Simulation summary

monoclinic SnGe<sub>2</sub>Pb<sub>2</sub> in Cm; GGA-PBEsol; lowest zone-center optical phonon frequency (negative if imaginary) 12.79 cm-1
monoclinic Pd<sub>10</sub>ZnHg in C2/m; r²SCAN+D3(BJ)-ATM+SOC; formation energy -0.18 eV/atom
tetragonal Cs<sub>4</sub>RbCuO<sub>2</sub>Te in P4/mmm; HSE06; computed bandgap energy 1.95 eV
trigonal Ta<sub>2</sub>HfSiC<sub>4</sub> in P3m1; r²SCAN; formation energy -0.17 eV/atom
monoclinic CaRuCdH<sub>6</sub> in Cm; r²SCAN; volume 9.5 Å^3/atom
AlSiS in R-3m, at 4 GPa; HSE06+D3(BJ); computed bandgap energy 1.33 eV
orthorhombic CaCoOS in Cmc2<sub>1</sub>; vdW-DF-cx; net spin moment 0.00 μ_B/atom
trigonal AlPbO<sub>3</sub> in P-31m; r²SCAN; electron effective mass m* 0.14 m₀
tetragonal K<sub>2</sub>Sr<sub>2</sub>AsP in P-4m2, keeping the K<sub>2</sub>Ba<sub>2</sub>AsP lattice; r²SCAN; lowest zone-center optical phonon frequency (negative if imaginary) 53.54 cm-1; average high-frequency dielectric constant 5.280; long-wavelength refractive index n<sub>∞</sub> averaged over polarisation directions 2.298
tetragonal Hf<sub>2</sub>Pd<sub>3</sub>Ag in P4mm, uniaxially strained by +0.5% along [001]; r²SCAN; volume 17.2 Å^3/atom
zinc-blende BeSe in F-43m; LDA (remark: without LO-TO splitting); highest-frequency Γ mode without LO–TO splitting 524 cm-1; vs observed: BeSe (F-43m): highest zone-centre phonon = 501 cm⁻¹ (film, Raman scattering)
Ag2CuAl3 in P-3m1; r²SCAN; bulk resistivity × MFP, c direction 10.57 10⁻¹⁶ Ω m²
trigonal SrIrO<sub>6</sub>I in P312; DD-RSH-CAM; computed bandgap energy 3.98 eV
cubic W<sub>2</sub>ZnO<sub>4</sub> in Fd-3m; MS-B86bl; volume 11.2 Å^3/atom
chalcopyrite CuBS<sub>2</sub>, uniaxially strained by +3% along [001]; PBEsol+D3; computed smallest direct gap 1.901 eV; vs observed: CuBS2 (I-42d): optical gap = 3.61 eV (at an unstated temperature, by diffuse reflectance, on a powder)
Ta4Pd5Pt in Cmmm; HSE06; electronic density of states near the Fermi level (within about 0.2 eV) 0.493 states/eV per atom
MoTa2VC2 in Pm; r²SCAN; Mo-site bond length averaged over the 3 nearest neighbours 2.145 Å
rhombohedral CdZn<sub>3</sub>S<sub>3</sub>Se in R3m; r²SCAN+D3(BJ)-ATM (remark: doubtful: it includes the strain energy of another functional's geometry); formation energy -0.91 eV/atom
MgY2Cu in P4/mmm; LDA; volume 22.3 Å^3/atom
orthorhombic YZr<sub>3</sub>N<sub>4</sub> in Cmmm; GGA-PBEsol; electron-phonon coupling strength λ 0.569; electronic mean free path at T = 300 K 6.759 nm
Al5N2As3 in I-4m2; HSE06; computed bandgap energy 1.91 eV
orthorhombic Na<sub>4</sub>CsI<sub>5</sub> in Immm; PET-MAD-S 1.6 (machine-learned potential) (remark: without LO-TO splitting); highest-frequency Γ mode without LO–TO splitting 158 cm-1
RePt2 in Cmcm; HISS; volume 14.6 Å^3/atom
orthorhombic Rb<sub>2</sub>K<sub>2</sub>Sr<sub>3</sub>CaP<sub>4</sub> in Fmm2; r²SCAN+D3(BJ); formation energy -0.91 eV/atom